First-principles data

Task: estimate the DFT-HSE06 result for MgZn4Te5 (space group P3m1).
Answer: theoretical minimum vertical gap between the valence and conduction bands 2.27 eV and theoretical fundamental gap including spin–orbit effects 1.97 eV

Q: What does DFT-HSE06 give for quartz-type boron orthophosphate (space group P3_121)?
A: The theoretical minimum vertical gap between the valence and conduction bands is 9.57 eV.

Experimentally, Li2W2O7 (P-1) has a band gap of 4.03 eV (powder, UV-Vis diffuse reflectance).
Q: What does DFT-HSE06 give for Li2W2O7 (space group P-1)?
A: The theoretical minimum vertical gap between the valence and conduction bands is 5.17 eV.

Task: estimate the DFT-HSE06 result for AgGa3As2Se2 (space group P-4m2).
Answer: theoretical minimum vertical gap between the valence and conduction bands 1.00 eV and theoretical fundamental gap including spin–orbit effects 0.91 eV

Task: estimate the DFT-HSE06 result for SrAg2V4O12 (space group P4/nbm).
Answer: theoretical minimum vertical gap between the valence and conduction bands 3.80 eV, theoretical density 4.06 g/cm3 and energy above the convex hull of competing phases -23 meV per atom

Q: What does DFT-HSE06 give for rubidium tetrathiotungstate (space group Pnma)?
A: The theoretical minimum vertical gap between the valence and conduction bands is 2.76 eV.

Task: estimate the DFT-HSE06 result for Bi2Ge3Se6 (space group R-3m).
Answer: theoretical minimum vertical gap between the valence and conduction bands 0.64 eV and theoretical fundamental gap including spin–orbit effects 0.26 eV

Task: estimate the DFT-HSE06 result for palmierite-type potassium strontium sulfate.
Answer: theoretical minimum vertical gap between the valence and conduction bands 7.92 eV

Task: estimate the DFT-HSE06 result for tripotassium arsenide (space group P6_3/mmc).
Answer: theoretical minimum vertical gap between the valence and conduction bands 0.79 eV

Q: What does DFT-HSE06 give for Mg2Al2Te2S3 (space group P-3m1)?
A: The theoretical minimum vertical gap between the valence and conduction bands is 3.70 eV.

When CuCl (F-43m) is measured, the band gap is 3.4 eV (0 K).
Task: estimate the DFT-HSE06 result for zinc blende copper monochloride.
Answer: theoretical minimum vertical gap between the valence and conduction bands 2.44 eV

Q: What does DFT-HSE06 give for CsLuCdTe3 (space group Cmcm)?
A: The theoretical minimum vertical gap between the valence and conduction bands is 2.30 eV.

Measurements on BaSe3 (P-421m) find a smallest direct gap of 1.7 eV (powder, optical absorption edge).
Q: What does DFT-HSE06 give for barium triselenide (space group P-42_1m)?
A: The theoretical minimum vertical gap between the valence and conduction bands is 1.99 eV.

Q: What does DFT-HSE06 give for brownmillerite C2A?
A: The theoretical minimum vertical gap between the valence and conduction bands is 5.31 eV.

Q: What does DFT-HSE06 give for cadmium hexafluorozirconate (space group Fm-3m)?
A: The theoretical minimum vertical gap between the valence and conduction bands is 8.60 eV.

Q: What does DFT-HSE06 give for La2Te2S (space group Cmc2_1)?
A: The theoretical minimum vertical gap between the valence and conduction bands is 1.88 eV, the theoretical density is 5.63 g/cm3 and the energy above the convex hull of competing phases is 37 meV per atom.

Q: What does DFT-HSE06 give for K3Li3P2 (space group R-3m)?
A: The theoretical minimum vertical gap between the valence and conduction bands is 2.01 eV.

Task: estimate the DFT-HSE06 result for KSc2F7 (space group Cmmm).
Answer: theoretical minimum vertical gap between the valence and conduction bands 8.38 eV

Q: What does DFT-HSE06 give for LiGe3SbTe5 (space group Cm)?
A: The theoretical minimum vertical gap between the valence and conduction bands is 0.95 eV.

Task: estimate the r2SCAN+U result for nickel(II) selenate (space group Cmcm).
Answer: theoretical minimum vertical gap between the valence and conduction bands 3.64 eV and theoretical fundamental gap including spin–orbit effects 3.23 eV

Task: estimate the DFT-HSE06 result for Tl2GeAs2S6 (space group P-3).
Answer: theoretical minimum vertical gap between the valence and conduction bands 1.46 eV

Q: What does DFT-HSE06 give for Ca2SBr2 (space group P-3m1)?
A: The theoretical minimum vertical gap between the valence and conduction bands is 5.34 eV and the theoretical fundamental gap including spin–orbit effects is 4.56 eV.

Q: What does DFT-HSE06 give for MgAs2O6 (space group P-31m)?
A: The theoretical minimum vertical gap between the valence and conduction bands is 5.62 eV, the theoretical density is 5.02 g/cm3 and the energy above the convex hull of competing phases is -38 meV per atom.

Task: estimate the DFT-HSE06 result for dirubidium disulfide (space group P-62m).
Answer: theoretical minimum vertical gap between the valence and conduction bands 2.78 eV

Q: What does DFT-HSE06 give for RbDy2Ag3Te5 (space group Cmcm) (remark: 4f levels left out)?
A: The theoretical minimum vertical gap between the valence and conduction bands is 1.71 eV.

When CuAlSe2 (I-42d) is measured, the band gap is 2.72 eV (298 K, direct) and the density is 4.7 g/cm³ (chalcopyrite).
Q: What does DFT-HSE06 give for chalcopyrite CuAlSe2 (space group I-42d)?
A: The theoretical minimum vertical gap between the valence and conduction bands is 2.28 eV, the theoretical density is 4.70 g/cm3 and the energy above the convex hull of competing phases is -77 meV per atom.

Q: What does DFT-HSE06 give for AgZn2AlSe4 (space group I-42m)?
A: The theoretical minimum vertical gap between the valence and conduction bands is 2.21 eV.

Q: What does DFT-HSE06 give for NaAlP (space group C2/m)?
A: The theoretical minimum vertical gap between the valence and conduction bands is 1.90 eV.

Q: What does r2SCANh give for ScInS3 (space group I4_1/amd)?
A: The theoretical minimum vertical gap between the valence and conduction bands is 2.49 eV, the theoretical fundamental gap including spin–orbit effects is 2.46 eV, the theoretical density is 3.648 g/cm3 and the energy above the convex hull of competing phases is 26 meV per atom.

Experimentally, CuGaTe2 (I-42d) has a band gap of 1.23 eV (chalcopyrite), a band gap of 1.24 eV (300 K, p-type) and a density of 5.99 g/cm³ (chalcopyrite).
Q: What does HSE06+D3 give for chalcopyrite copper gallium ditelluride?
A: The theoretical minimum vertical gap between the valence and conduction bands is 1.58 eV, the theoretical fundamental gap including spin–orbit effects is 1.33 eV, the theoretical density is 6.15 g/cm3 and the energy above the convex hull of competing phases is -46 meV per atom.

Task: estimate the DFT-HSE06 result for dithallium trisulfide (space group Cmc2_1).
Answer: theoretical minimum vertical gap between the valence and conduction bands 1.32 eV

Q: What does DFT-r2SCAN give for Rb3YF6 (space group I4/mmm)?
A: The theoretical minimum vertical gap between the valence and conduction bands is 5.76 eV.